Crystal & Space group & System & Theory & Remark & Result & expt. \\
\hline
monoclinic CaFeSi$_2$O$_6$ & C2/c & non-spin-polarized & r2SCAN & - & lattice parameter a 9.691 angstrom; b-axis length 8.797 angstrom; lattice constant c 5.208 angstrom; ρ 3.864 g cm⁻³; average nearest-neighbour interatomic distance 1.725 angstrom & CaFeSi2O6 (C2/c): a = 9.843, b = 9.007, c = 5.24 Å (1.4 K, powder neutron diffraction, on the paper's own axes); CaFeSi2O6 (hedenbergite, C2/c): density 3.53 g/cm³ \\
monoclinic BeZnHg₃Te₅ & Pm, monoclinic & -2% equibiaxial strain in (001) & HSE06 & - & cell volume per atom 30.5 A^3/atom & - \\
TiSOCl6 & P-1 & at 3 GPa & rev-vdW-DF2 & - & average electron effective mass 1.75 mₑ & - \\
trigonal SrTiV$_2$O$_8$ & P$\bar{3}$m1 & (11$\bar{2}$0) plane strained biaxially by +2.4% & r2SCAN & doubtful & m$_h$* (harmonic average over directions) 2.090 mₑ & - \\
triclinic C$_{12}$H$_{12}$N$_2$Te$_2$ & P$\bar{1}$ & - & HSE06+D3(BJ) & - & cell volume per atom 11.2 A^3/atom & volume 11.63 Å³/atom (93 K, diffraction) \\
orthorhombic TiHf$_2$VO$_8$ & C222 & - & PBEsol & - & cell volume per atom 12.4 A^3/atom & - \\
monoclinic Ca$_2$GaSe$_4$ & P2$_1$/c & keeping the Ba$_2$GaSe$_4$ lattice & PBEsol & - & average nearest-neighbour interatomic distance 2.557 angstrom; average distance from the Ca site to its first coordination shell 3.337 angstrom & - \\
hexagonal BaYSi$_4$ & P6/mmm & - & PET-OMat-S (machine-learned potential) & - & formation energy from the elements -0.44 eV atom⁻¹ & - \\
cubic VNbFe$_4$ & F$\bar{4}$3m & - & rMS-RPBEl & doubtful & cell volume per atom 12.6 A^3/atom & - \\
trigonal Nb$_2$WSi$_3$C$_6$ & P3m1 & - & r2SCAN & - & electronic density of states near the Fermi level (within about 0.4 eV) 0.366 states/eV per atom & - \\
orthorhombic CH$_4$N$_2$O & P2$_1$2$_1$2 & 0.5 GPa & r²SCAN+rVV10 & - & theoretical energy gap 6.05 eV & - \\
tetragonal Au$_4$MnTe$_4$ & I$\bar{4}$2m & - & AM05 & - & magnetic moment per atom 0.43 μB per atom & - \\
filled skutterudite CaFe$_4$Sb$_{12}$ & - & non-spin-polarized & PBEsol & - & lattice parameter a 9.057 angstrom; ρ 7.709 g cm⁻³; average nearest-neighbour interatomic distance 2.565 angstrom & CaFe4Sb12 (skutterudite, Im-3): a = 9.171 Å \\
rhombohedral LaYP$_2$ & R$\bar{3}$m & - & r2SCAN & - & formation energy from the elements -1.84 eV atom⁻¹ & - \\
orthorhombic Ge$_2$SnSiO$_8$ & Imm2 & - & GW (G₀W₀@PBE) & - & theoretical direct gap E$_g$,dir 3.969 eV & - \\
rhombohedral Al$_7$As$_4$Sb$_3$ & R3 & under uniaxial strain of +2.4% in the [0001] direction, other dimensions fixed & HSE06 & - & average nearest-neighbour interatomic distance 2.524 angstrom; d$_{min}$(Sb–first shell) 2.650 angstrom; longest Sb–X distance (X = first-shell neighbor) 2.689 angstrom & - \\
orthorhombic Y$_3$Ir & Cmcm & 2 GPa & PBEsol & - & electronic density of states near the Fermi level (within about 0.2 eV) 1.143 states/eV per atom & - \\
Ba2WO5 & Pnma & +1.5% shear strain between [001] and [100] & CAM-B3LYP & - & theoretical direct gap E$_g$,dir 7.540 eV & unstrained Ba2WO5 (Pnma): band gap 3.9 eV (powder, UV-vis diffuse reflectance) \\
C10H20MgO12 & P-1 & - & r2SCAN & - & average electron effective mass 2.07 mₑ & - \\
C20H28Se4 & P-1 & - & HSE06+D3 & - & average electron effective mass 1.30 mₑ & - \\
orthorhombic WTeO$_6$ & Cmmm & - & MACE-MPA-0 (machine-learned potential) & - & lowest zone-center optical phonon frequency (negative if imaginary) -85.56 1/cm & - \\
orthorhombic Hg$_4$CdSe$_4$Te & Imm2 & - & LDA & - & theoretical energy gap 0.00 eV & - \\
rhombohedral MgY$_2$SiO$_6$ & R$\bar{3}$ & - & MN12-SX & - & theoretical direct gap E$_g$,dir 7.258 eV & - \\
InAl2NAs2 & P3m1 & - & LDA & - & electronic density of states near the Fermi level (within about 0.4 eV) 0.130 states/eV per atom & - \\